Simulation summary

Calculations on hexagonal Sn3Hf3P5N3 in P-6, hexagonal with MACE-MPA-0 (machine-learned potential) yield a formation energy of -0.31 eV per atom.
Calculations on Ga3AlP3As in Cm with PBE yield a calculated band gap of 1.33 eV.
With HSE06@PBE, we obtain for rhombohedral NaNO3 in R3m, rhombohedral (on the lattice of AgNO3) a calculated band gap of 4.72 eV.
With SevenNet-0+D3(BJ) (machine-learned potential), we obtain for demicheleite-(Cl) (BiSCl) (+1% biaxial strain in the (001) plane, other dimensions held) an energy relative to the unstrained cell of 0.956 meV/atom and a mean in-plane stress, positive in tension of 0.579 GPa.
Calculations on TaMoN in P4/nmm (+1.6% uniaxial strain along [100], other dimensions held) with PBE yield a density of states within about 0.2 eV of the Fermi level of 0.269 states/eV per atom, an energy relative to the unstrained cell of 5.168 meV/atom and a uniaxial stress, positive in tension of 8.302 GPa.
Calculations on Heusler Ni2MnSn with PBEsol yield a net magnetic moment of 1.02 μB per atom. Experimentally, Ni2MnSn (Fm-3m) has a saturation moment per atom of 1.05 μB (L2_1 Heusler).
With PBEsol, we obtain for an isolated sheet of WSe2 an electron affinity of 3.47 eV.
With PBEsol+SOC, we obtain for Sn2CGe in P-4m2 a calculated band gap of 0.00 eV.
With LDA, we obtain for monoclinic Re4SSe5Te2 in Pm, monoclinic a density of states within about 0.4 eV of the Fermi level of 0.303 states/eV per atom.
Calculations on tetragonal Y2MgSnO6 in P4/mmm, tetragonal with MACE-MPA-0 (machine-learned potential) yield a volume of 12.5 Å³ per atom.
Calculations on orthorhombic Ag6SnSb in Pmm2, orthorhombic (+2% biaxial strain in the (001) plane) with PBEsol yield a density of states within about 0.2 eV of the Fermi level of 0.252 states/eV per atom and a mean in-plane stress, positive in tension of 2.259 GPa.
With PET-OMAD-S (machine-learned potential), we obtain for Ti3P2Te3 in P-62m a formation energy of -0.40 eV per atom.
Calculations on rhombohedral PbVN2 in R-3m, rhombohedral (at 4 GPa) with PBEsol yield a change in volume of -2.691 %.
With PBEsol, we obtain for tetragonal Sr2AlNbO6 in P4/mmm, tetragonal a calculated smallest direct gap of 1.105 eV.
Calculations on Sr2HfSnO6 in P4/mmm (at 6 GPa) with r2SCAN yield a mean electron effective mass of 0.34 electron masses.
With PET-MAD-S 1.6 (machine-learned potential), we obtain for Ni4B3 in Pnma (-1% biaxial strain in the (001) plane) a volume of 8.1 Å³ per atom. In experiments on unstrained Ni4B3 (Pnma), the volume is 8.36 Å³/atom (diffraction).
With MACE-MPA-0 (machine-learned potential), we obtain for tetragonal Pb2HfZrO6 in P4/mmm, tetragonal a shear modulus (Hill average) of 79.91 GPa, a Young's modulus (Hill average) of 206.6 GPa, an elastic constant C11 of 267.6 GPa, an elastic constant C12 of 134.9 GPa, an elastic constant C13 of 95.48 GPa and an elastic constant C33 of 307.3 GPa.
Calculations on monoclinic TaVO5 in P21/m, monoclinic (-3% uniaxial strain along [100], other dimensions held) with PBEsol (remark: doubtful: the result may have an error that comes from the set-up or the analysis) yield a mean electron effective mass of 3.38 electron masses.
With PBE, we obtain for orthorhombic Zr3AlN in Cmcm, orthorhombic a lattice constant a of 3.369 Å, a lattice constant b of 11.57 Å, a lattice constant c of 9.015 Å, a density of 5.946 g/cm³, a mean distance to the nearest neighbour of 2.399 Å and a shortest distance from N to its first shell of neighbours of 2.265 Å. Experimentally, it has a = 3.369, b = 11.498, c = 8.982 Å (single crystal, single-crystal X-ray diffraction, on the paper's own axes).
Calculations on Hg2SSe in P-4m2 (+0.5% uniaxial strain along [001]) with r2SCAN yield a calculated band gap of 0.00 eV.
With PBE, we obtain for Pt3Pb2TeS in R3m (-1.5% uniaxial strain along [0001]) a lattice constant a of 6.364 Å, a lattice constant c of 14.30 Å, a density of 11.52 g/cm³, a mean distance to the nearest neighbour of 2.551 Å, a shortest distance from S to its first shell of neighbours of 2.326 Å and a longest distance from S to its first shell of neighbours of 2.326 Å.
Calculations on monoclinic MgCoO2 in Cm, monoclinic with r²SCAN+rVV10 yield a net magnetic moment of 0.00 μB per atom.
Calculations on anti-NiAs-type NbN with AM05 yield a density of states within about 0.2 eV of the Fermi level of 0.205 states/eV per atom.
Calculations on tetragonal CrOsO6 in P4/mbm, tetragonal with r2SCAN yield a density of states within about 0.4 eV of the Fermi level of 0.419 states/eV per atom.